Calculated properties

When orthorhombic Ni4O5 (Cmcm) is calculated with DFT (PBEsol), the density is 6.768 g/cm³, the mean distance to the nearest neighbour is 1.912 Å, the lattice constant a is 2.793 Å, the lattice constant b is 9.345 Å, the lattice constant c is 11.84 Å and the mean distance from the Ni site to its 6 nearest neighbours is 1.995 Å. When cubic Ni3Pd (Fm-3m) (P = 4 GPa) is calculated with DFT (PBE), the volume is 12.0 Å³ per atom. We ran MACE-MPA-0 (machine-learned potential) on monoclinic Si2GeO6 (C2) (remark: without LO-TO splitting) and found that its highest zone-center phonon is 1084 cm⁻¹. We ran DFT (PBE) on fluorite TiO2 (Fm-3m) (at 6 GPa) and found that its mean electronic relative permittivity is 9.884, its long-wavelength refractive index (mean over directions) is 3.144 and its birefringence (extraordinary less ordinary index) is 0.000. Measurements on TiO2 (phase not stated) at ambient pressure find a refractive index of 2.71 (polymorph). Measurements on TiO2 (rutile, P42/mnm) at ambient pressure find an electronic permittivity of 7.33 (low temperature) and a size of the birefringence of 0.287 (at 589 nm). When InBN2 (Amm2) is calculated with rev-vdW-DF2, the density is 5.367 g/cm³, the mean distance to the nearest neighbour is 1.598 Å, the lattice constant a is 12.70 Å, the lattice constant b is 5.944 Å, the lattice constant c is 5.037 Å and the mean distance from the In site to its 3 nearest neighbours is 2.058 Å. We ran DFT (PBEsol) on tetragonal LuAlN2 (P4/mmm) and found that its density is 8.592 g/cm³, its mean distance to the nearest neighbour is 2.227 Å, its lattice constant a is 3.159 Å, its lattice constant c is 4.454 Å and its mean distance from the Lu site to its 6 nearest neighbours is 2.231 Å. We ran DFT (PBE) on tetragonal GeSi2N4 (I-42d) and found that its volume is 10.3 Å³ per atom. We ran PET-MAD-S 1.6 (machine-learned potential) on hexagonal YScO3 (P63/mmc) and found that its volume is 13.5 Å³ per atom. When trigonal SnHg2SeTe2 (P-3m1) is calculated with PET-OMat-S (machine-learned potential), the elastic constant C44 is 9.11 GPa, the Poisson's ratio (Hill average) is 0.385, the longitudinal speed of sound in a polycrystal is 2.642 km/s, the transverse speed of sound in a polycrystal is 1.142 km/s and the elastic Debye temperature is 125.5 K. When hexagonal Co5Cu3 (P-6m2) is calculated with EAM (force field), the elastic constant C44 is 47.17 GPa, the Poisson's ratio (Hill average) is 0.334, the longitudinal speed of sound in a polycrystal is 5.126 km/s, the transverse speed of sound in a polycrystal is 2.560 km/s and the elastic Debye temperature is 379.5 K. We ran SevenNet-0+D3(BJ) (machine-learned potential) on cubic Sc3AlN4 (P-43m) (uniaxial [110] strain of -0.75%) and found that its energy relative to the unstrained cell is 0.356 meV/atom and its uniaxial stress, positive in tension is -1.167 GPa. When In3PAsBi (Pm) is calculated with MACE-MPA-0 (machine-learned potential), the lowest optical phonon at the zone centre (negative if imaginary) is 24.92 cm⁻¹. We ran DFT (PBEsol) on YBiV2O8 (I-4m2) and found that its volume is 13.7 Å³ per atom. When Mo2S3Te (Imm2) is calculated with vdW-DF-cx (remark: doubtful: the gap is so narrow that the bands may be inverted), the hole mass (harmonic mean over directions) is 2.264 m_e. We ran DFT (PBEsol) on cubic Cu3Zn3P4 (P-43m) and found that its theoretical band gap is 0.00 eV. When cubic NiFe (Pm-3m) is calculated with DFT (PBEsol), the magnetic moment is 1.73 μB per atom. When Fe0.5Ni0.5 (alloy, Fm-3m) is measured, the saturation moment per atom is 1.65 μB (magnetisation).